Calculated properties

Q: What does r2SCAN+SOC give for Nb3VMoC5 (Cm) (remark: doubtful: it includes the strain energy of another functional's geometry)?
A: The heat of formation is -0.49 eV atom⁻¹.

Q: What does PBEsol+SOC give for Mn$_2$Co$_4$GeSb (P4/mmm, No. 123)?
A: The near-Fermi-level density of states (DOS, window half-width ≈ 0.2 eV) is 0.339 states/eV per atom, the largest on-site spin moment is 3.317 μB and the maximum magnitude of the site-projected orbital moment is 0.038 μB.

Q: What does HSEsol give for LuInCl$_6$ (C2/m, No. 12)?
A: The calculated band-gap energy is 5.14 eV.

Task: estimate the WC result for Cr3Si (Pm-3n).
Answer: near-Fermi-level density of states (DOS, window half-width ≈ 0.2 eV) 0.682 states/eV per atom

Task: estimate the RS-DDH result for Li$_2$MgCl$_4$ (Cmmm, No. 65) (keeping the Li$_2$MgBr$_4$ lattice).
Answer: calculated band-gap energy 8.32 eV

Task: estimate the HSE06 result for CuInF$_4$ (P-43m, No. 215) (under 4 GPa).
Answer: calculated band-gap energy 0.63 eV

Q: What does r²SCAN give for Sc6ZrTi (Pmm2)?
A: The near-Fermi-level density of states (DOS, window half-width ≈ 0.2 eV) is 1.179 states/eV per atom and the spin polarisation near the Fermi level is -35.34 %.

Task: estimate the HSE06 result for Hf6MnAsP (P-6) (no spin) (remark: doubtful: it includes the strain energy of another functional's geometry).
Answer: energy relative to the FM-initialized state 683.6 meV per Mn atom

Q: What does PET-OMat-S (machine-learned potential) give for FeCo$_2$Ni$_2$Pt (Amm2, No. 38) (ordered Amm2 structure with 50% unlike-atom pairs)?
A: The average volume per atom is 11.8 A^3/atom.

Task: estimate the PBEsol result for Zr2MoSi2 (P4/mbm) (+1.8% shear strain between [110] and [001]).
Answer: calculated band-gap energy 0.00 eV

Q: What does PBEsol give for Y$_3$CoScS$_7$ (P6$_3$, No. 173) (keeping the Y$_3$CoAlS$_7$ lattice)?
A: The magnetic moment per atom is 0.08 μ_B/atom.

Task: estimate the r²SCAN result for Ir1 Nb1 O6 Sr2 (Fm-3m).
Answer: G$_H$ 80.09 GPa, polycrystalline Young's modulus (Hill) 211.3 GPa, single-crystal elastic constant C11 378.4 GPa, single-crystal elastic constant C12 103.1 GPa and single-crystal elastic constant C44 54.85 GPa

Task: estimate the PET-MAD-S 1.6 (machine-learned potential) result for NaLuRhSb (P-43m).
Answer: max. Γ phonon freq. (computed cell) 237.3 cm⁻¹ and total energy with respect to the F-43m-ordered phase 83.03 meV/atom

Q: What does rigid-ion Morse (force field) give for SrMgO2 (Cmcm)?
A: The average volume per atom is 14.2 A^3/atom.

Task: estimate the GLLB-SC result for BeHg$_3$S$_4$ (I-42m, No. 121).
Answer: direction-averaged hole mass m$_h$ (harmonic mean) 0.273 m_0

Q: What does r2SCAN+D3(BJ)-ATM give for Cu$_4$Si (I4/m, No. 87) (+0.5% axial strain in the [110] direction)?
A: The near-Fermi-level density of states (DOS, window half-width ≈ 0.2 eV) is 0.243 states/eV per atom, the strain-induced change in total energy is 0.134 meV/atom and the tension-positive uniaxial stress is 0.733 GPa.

Q: What does LDA give for Na$_2$HgMnCl$_6$ (R3, No. 146)?
A: The average volume per atom is 22.2 A^3/atom.

Q: What does HSE06 give for CaAs (P-62m, No. 189)?
A: The calculated band-gap energy is 0.45 eV.

Q: What does N12 give for YAgAl (Imm2, No. 44)?
A: The average volume per atom is 21.1 A^3/atom.

Q: What does HSE06+D3(BJ) give for Sn$_3$ZrS$_4$Se$_4$ (P2/m, No. 10)?
A: The calculated band-gap energy is 0.92 eV.

Q: What does LDA give for VRuCoNi (Pmmm) (on the lattice of VRuCoPt)?
A: The near-Fermi-level density of states (DOS, window half-width ≈ 0.2 eV) is 1.120 states/eV per atom, the mean Fermi speed is 2.440 10⁵ m/s, the spin polarisation near the Fermi level is -3.09 % and the largest on-site spin moment is 0.775 μB.

Q: What does PBEsol give for CuAg$_6$ (R-3m, No. 166) (under 10 GPa)?
A: The average volume per atom is 15.0 A^3/atom.

Q: What does r²SCAN give for Pb2SSe (I41/amd)?
A: The average volume per atom is 28.1 A^3/atom.

Task: estimate the RPA@r2SCAN result for Mg$_2$ZrSnO$_6$ (R3, No. 146).
Answer: heat of formation -2.88 eV atom⁻¹

Task: estimate the PBEsol result for Li3Y3Pd2PtSi3 (Cm) (Imm2 order).
Answer: cell length a 7.811 Å, unit-cell parameter b 13.53 Å, lattice parameter c 4.509 Å, volumetric mass density 6.651 g/cm³ and ⟨d$_{NN}$⟩ 2.742 Å

Q: What does r²SCAN give for ordered AlP$_{0.375}$Sb$_{0.625}$ (P3m1, No. 156)?
A: The direction-averaged hole mass m$_h$ (harmonic mean) is 0.303 m_0.

Task: estimate the PBEsol result for Ag$_8$Cd (I4/mmm, No. 139).
Answer: heat of formation -0.03 eV atom⁻¹

Q: What does WC give for CoFeBi2O8 (Cmmm) (remark: doubtful: the result may owe much to the strain of another method's geometry)?
A: The magnetic moment per atom is 0.38 μ_B/atom.

Q: What does r²SCAN give for Fe$_3$GaGe$_2$ (P6/mmm, No. 191)?
A: The magnetic moment per atom is 1.00 μ_B/atom.

Task: estimate the r2SCAN+rVV10 result for Fe6C3N2 (R-3m) (at 6 GPa).
Answer: near-Fermi-level density of states (DOS, window half-width ≈ 0.4 eV) 0.735 states/eV per atom

Task: estimate the PBEsol+DMFT result for BaFePtP$_2$ (F222, No. 22) (-4.5% axial strain in the [110] direction).
Answer: calculated band-gap energy 0.00 eV

Q: What does WC give for CrCl$_3$ (Pm-3m, No. 221) (keeping the MoCl$_3$ lattice)?
A: The magnetic moment per atom is 0.75 μ_B/atom.
Experiment gives unstrained CrCl3 (rhombohedral low-temperature phase, R-3) a saturation moment per atom of 0.75 μB (in a saturating field, 2 K, magnetization).